Si7Ge6Sn (space group Cm, no. 8), H_i^0, 42-atom simulation cell by HSE06 => computed widest gap near the Fermi level 0.425 eV, largest spin moment on one atom 0.023 μB
γ-CuI (space group F-43m, no. 216), Se_I, 1 of 16 replaced by PBE => substitution energy 0.1 eV
CdCl2-type CdBr2 (space group R-3m, no. 166), ultrathin sheet, 1 ML by PBE+D3 => cleavage energy 0.2 J/m2
anatase HfO2 (space group I41/amd), (001) surface, 10.5 Å film by HSE06@PBE => computed smallest direct gap 5.645 eV [experimental value: bulk HfO2 (phase not stated): smallest direct gap 5.9 eV]
HfTaNbC3 (space group Imm2), (010) surface, 4.5 Å film by WC (remark: doubtful: it includes the strain energy of another functional's geometry) => surface energy 2.1 J/m2
ordered TiGa0.25Al0.75 (space group Cmmm, no. 65), V_Al^0 (next to 2 Al, 2 Ga and 8 Ti), 32-atom simulation cell by PBEsol => density of states within about 0.4 eV of the Fermi level 0.888 states/eV per atom
Ge2SbGaTe2Se3 (space group P3m1, no. 156) by rVV10 => formation energy -0.2 eV/atom
Mo4NbY (space group F-43m, no. 216) by PBE => density of states within about 0.4 eV of the Fermi level 0.651 states/eV per atom
BaSi2, thin (11-20)-oriented layer, ≈10 Å thick, Ba → Y substitution at the outermost Ba sites by PBEsol => mean distance to the nearest neighbour 2.695 Å, height between the outermost atoms 8.408 Å, distance from a replaced site to the nearest atom of the rest of the film 3.251 Å
(010)-oriented ordered NiGe0.5Si0.5 surface (space group P21/m, no. 11), 10.1 Å thick film by MACE-MPA-0 (machine-learned potential) => surface energy 1.6 J/m2
(010)-oriented ordered Hf0.5Zr0.5Se2 surface (space group P21/m, no. 11), 7.9 Å thick film by PBE => ionization potential 5.2 eV
tetragonal TiSrO3, Ti_Sr^0, 40-atom simulation cell by r²SCAN (remark: doubtful: the moment doesn't fit the electron count, so bands are partly filled on this k-mesh) => net spin moment of the cell 0.613 μB, largest spin moment on one atom 0.900 μB
Ge2SnSiO8 (space group P1, no. 1) by PBE => electron effective mass 0.55 m_e
ordered CdS0.875Se0.125 (space group Cmmm, no. 65) by BLYP => computed gap between filled and empty levels 0.000 eV
Co (space group Fm-3m), (110) surface, 7.3 Å film by EAM (force field) => surface energy 2.6 J/m2 [experimental value: Co (Fm-3m): mean surface energy 1.95 J/m² (solid at melting point)]
LaTe3 (space group Cmcm, no. 63), ultrathin sheet, 1 ML by PBE+D3(BJ) (remark: doubtful) => cleavage energy 0.5 J/m2
3R-MoSSe (space group R3m) by PBE+D3(BJ) => formation energy -0.8 eV/atom
PtTaS4, ultrathin sheet by PBE => highest zone-centre vibration of the computed cell 339.3 cm⁻¹
(110)-oriented thortveitite-type Cd2As2O7 surface, 5.5 Å thick film by HSE06@PBE => ionization potential 8.9 eV
Ge2Hf3SiN8 (space group Pm, no. 6) by PET-MAD-S 1.6+D3(BJ) (machine-learned potential) => elastic Debye temperature 306.4 K
BiBr3 (space group C2/m, no. 12) by PBE+D3(BJ) => volume 36 Å³/atom [experimental value: volume 36.37 Å³/atom (diffraction)]
(100)-oriented AgLi3Cl3Br surface (space group I4mm, no. 107), 5.2 Å thick film by PBE => computed smallest direct gap 3.566 eV
FeSe, As_Se in a sheet, 12.5% As substitution by PBEsol (remark: doubtful) => density of states within about 0.4 eV of the Fermi level 0.851 states/eV per atom
MnPTe3, Si substituting for P in a sheet, 1 in 6 by PBE => work function 4.5 eV